First-principles data

HSE06+D3(BJ) predicts that Zr₃Se₂ (space group #139) (pressure: 4.5 GPa) has a theoretical VBM–CBM gap of 0.00 eV.
rVV10 predicts that Cr₂OSBr₂ (space group #59) has a magnetic moment of 1.00 μB/atom.
HSE06+D3(BJ) gives W₃NbS₂Se₄Te₂ (space group #156) (remark: doubtful: it includes the strain energy of another functional's geometry) an E_f of -0.61 eV per atom.
PET-MAD-S 1.6 (machine-learned potential) gives SnCd₅S₂Se₄ (space group #12) a Voigt–Reuss–Hill shear modulus of 29.87 GPa, a Young's modulus E in the Hill approximation of 77.28 GPa, a ν_VRH of 0.293, a longitudinal acoustic velocity (polycrystalline average) of 3.978 km/s, an isotropic aggregate VS of 2.151 km/s and a Debye temperature (elastic) of 252.3 K.
MACE-MPA-0+D3(BJ) (machine-learned potential) predicts that KLiCd3O4 (space group Cm) has an E_f of -1.39 eV per atom.
MS-B86bl gives Ta₇Ru (space group #229) a volume of 17.1 Å³ per atom.
r²SCAN predicts that TiVO4 (space group Pmc21) has a Debye temperature (elastic) of 566.7 K.
SevenNet-0 (machine-learned potential) gives hexagonal YSi₂ a volume of 19.3 Å³ per atom. Experiment gives it a volume of 17.71 Å³/atom (diffraction).
r²SCAN gives BaV₃O₈ (space group #12) a DOS within ~0.4 eV of EF of 0.149 states/eV per atom, a degree of spin polarisation around EF of 97.72 % and a largest atomic spin magnetic moment of 0.899 μB.
GGA-PBEsol predicts that V₅Ta (space group #189) has a DOS within ~0.2 eV of EF of 1.577 states/eV per atom.
r²SCAN gives MnP-type WP (under +1.8% shear between [001] and [100]) a theoretical VBM–CBM gap of 0.00 eV. Experiment gives unstrained WP (B31, Pnma) a band gap of 0 eV (a metal, no gap).
r²SCAN predicts that ZrMn₆GaSn₅ (space group #187) (in the unit cell of ZrMn₆GaPb₅) has a nearest-neighbor distance averaged over all atoms of 2.884 angstrom and a mean distance between the Sn site and its first-shell neighbors of 2.992 angstrom.
r²SCAN predicts that Zr6ZnSb2 (space group P-62m) (at 1 GPa) has a change in cell volume of -0.853 %.
HSE predicts that InGa₃N₂As₂ (space group #160) (pressure: 12 GPa) has a theoretical VBM–CBM gap of 0.00 eV.
rVV10 gives VHfCN (space group #160) (remark: doubtful: it includes the strain energy of another functional's geometry) an E_f of -1.02 eV per atom.
GGA-PBEsol predicts that BaCaMg₄Bi₄ (space group #67) has a volume of 30.2 Å³ per atom.